rhombohedral C$_6$H$_{12}$N$_3$OP in R3m, rhombohedral (under 4 GPa) was studied in HSE12s, where its electron effective mass m* equals 0.89 m_e.

monoclinic Cs$_6$RbKHg$_4$P$_4$ in Cm, monoclinic was studied in DFT (r2SCAN) (remark: doubtful: it includes the strain energy of another functional's geometry), where its ΔH$_f$ equals -0.32 eV/atom.

tetragonal CoPt$_2$Pd$_2$ in I4/mmm, tetragonal was studied in EAM (force field), where its softest optical mode frequency at q = 0 (negative if unstable) equals 69.53 1/cm.

Within EV93, tetragonal BeMn$_3$Te$_4$ in P-4m2, tetragonal is found to have a maximum local spin moment of 4.241 μ_B.

K2LiAg3V2O8 in P-4 (-2% biaxial strain in the (001) plane) was studied in hybrid DFT (HSE06), where its theoretical E$_{gap}$ equals 3.32 eV.

Within HSE06+D3, triclinic C$_{10}$H$_6$Br$_2$N$_2$O$_4$ in P-1, triclinic (under 2 GPa) is found to have a theoretical minimum direct band gap of 2.360 eV.

HgS in R3m was studied in PET-OMAD-S (machine-learned potential), where its volume equals 25.3 Å3/atom. As measured, HgS (F-43m) has a volume of 25.05 Å³/atom (diffraction).

tetragonal Sr$_4$Ir$_4$Ga$_2$SnGe in I4mm, tetragonal was studied in SCAN (remark: doubtful: it includes the strain energy of another functional's geometry), where its ΔH$_f$ equals -0.60 eV/atom.

Within EAM (force field), Co2Pt2Ni3 in R3m is found to have a K$_0$ of 186 GPa.

Within SevenNet-l3i5 (machine-learned potential), Au3SbO6 in Cmmm (remark: without LO-TO splitting) is found to have a highest phonon wavenumber at q = 0 (without LO–TO splitting) of 592 1/cm.

Within DFT (PBEsol), trigonal W$_3$VMn$_8$ in P3m1, trigonal (+1.2% equibiaxial strain in (0001)) is found to have a volume of 12.0 Å3/atom.

Within HSE06+BSE, rhombohedral zinc tin trioxide (ZnSnO$_3$) in R-3c, rhombohedral is found to have a 589 nm refractive index with excitonic contributions included of 2.135.